| Formula | Symmetry | Case | Method | Result | experiment |
|---|---|---|---|---|---|
| BN (boron nitride) | P-6m2 | - | G0W0@r2SCAN | minimum direct G0W0 band gap (r2SCAN starting point) 6.82 eV; energy of the minimum direct gap above Eg in r²SCAN-based G₀W₀ 0.26 eV | BN (hexagonal (layered), P63/mmc): smallest direct gap 6.42 eV (film, 300 K, photocurrent excitation spectroscopy) |
| PbBr2 (lead bromide) | Pnnm | - | optB86b-vdW | cell volume per atom 36.4 Å³ per atom | PbBr2 (Pnma): volume 30.34 Å³/atom (diffraction) |
| BaCd2Bi2 | P-3m1 | - | r2SCAN, intrinsic part, bands filled at 300 K | σSH (r2SCAN) 184 ħ/e S/cm; SHC for spin along the spin-current direction (r2SCAN) 113 ħ/e S/cm | - |
| CsTlTi2O5 | Cm | - | HSE | calculated smallest valence-to-conduction band separation at the same k-point 4.23 eV | - |
| Li2ZnO2 | P-3m1 | treated as non-magnetic | r²SCAN | E_form -1.81 eV/atom | - |
| SrMg4Ge | Cmcm | - | r²SCAN | E_form -0.27 eV/atom | - |
| Li4Pd2HF | P-6m2 | - | r²SCAN | calculated bandgap 0.00 eV | - |
| monoclinic copper(II) fluoride | - | - | r²SCAN | E_form -1.83 eV/atom | formation enthalpy -539 kJ/mol, or -1.86 eV/atom (298 K) |
| SnSbTe | P3m1 | - | GGA-PBEsol | cell volume per atom 30.8 Å³ per atom | - |
| LiRh2B2 | I41/amd | - | r²SCAN | D_calc 7.15 g/cm³; decomposition energy ΔEd (compound minus competing phases) 211 meV atom⁻¹; cohesive energy 5.24 eV/atom; DOS at EF 0.34 per eV per atom | - |
| Sb2Te3 (antimony telluride) | C2/m | - | r²SCAN | effective hole mass mh* along the direction of largest mass 0.99 mₑ; VB1–VB2 splitting at the VBM 0.76 eV; smallest splitting between the lowest and next conduction bands near the conduction band minimum 0.54 eV; minimum splitting between the top two valence bands near the VBM 0.32 eV; conduction-band complexity factor from r2SCAN 4.2 | Sb2Te3 (R-3m): hole mass 0.34 m_e (300 K) |
| RaLaAgCl6 | P-6 | - | r2SCAN+rVV10 | D_calc 4.79 g/cm³; decomposition energy ΔEd (compound minus competing phases) 30 meV atom⁻¹; cohesive energy 4.27 eV/atom | - |
| CsAu3Zn4 | P4/mmm | - | r²SCAN | E_form -0.17 eV/atom | - |
| ZnIn2Se4 (zinc indium selenide) | I-4 | - | r²SCAN | E_form -0.76 eV/atom | - |
| BiHgO2Br | P21/m | - | r2SCAN+D4 | cell volume per atom 20.8 Å³ per atom | - |
| YNiF7 | P312 | temperature: 300 | Boltzmann equation in PET-OMat (on a structure that the potential relaxed and DFT didn't) | κ-weighted median phonon MFP (MLIP, BTE, 300 K) 12.4 nm | - |
| PbFCl-type CaHCl | P4/nmm | - | HSE | calculated bandgap 4.96 eV | - |
| RbCdVSe4 | I-4 | - | r2SCAN+rVV10 | calculated bandgap 1.06 eV | - |
| YbRhIn4 | Pmma | - | r²SCAN | E_form -0.53 eV/atom | - |
| defect chalcopyrite zinc aluminum selenide | - | - | r²SCAN | E_form -0.99 eV/atom | - |
| cubic yttrium oxide | Ia-3 | temperature: 300 | Boltzmann equation in PBEsol | average lattice thermal conductivity at 300 K from the Boltzmann transport equation (PBEsol) 12.58 W/(m K); lowest directional κL at 300 K from the PBEsol phonon Boltzmann transport equation 12.58 W/(m K); κL,max/κL,min at 300 K from the PBEsol phonon BTE 1.00; phonon ⟨Γ/ω⟩ at 300 K (PBEsol, BTE) 1.3 %; coherence fraction κC/κL at 300 K (PBEsol, BTE) 7 % | thermal conductivity 13.5 W/(m K) (approximate value) |
| Cu2ZrBr6 | R-3 | - | r2SCAN+rVV10 | D_calc 4.81 g/cm³; decomposition energy ΔEd (compound minus competing phases) 33 meV atom⁻¹; cohesive energy 3.56 eV/atom | - |
| YPt2Ga2 | I4/mmm | - | GGA-PBE | calculated bandgap 0.00 eV | - |
| VRhSi | Pnma | - | r²SCAN | D_calc 7.32 g/cm³; decomposition energy ΔEd (compound minus competing phases) -34 meV atom⁻¹; cohesive energy 5.69 eV/atom; DOS at EF 0.72 per eV per atom | - |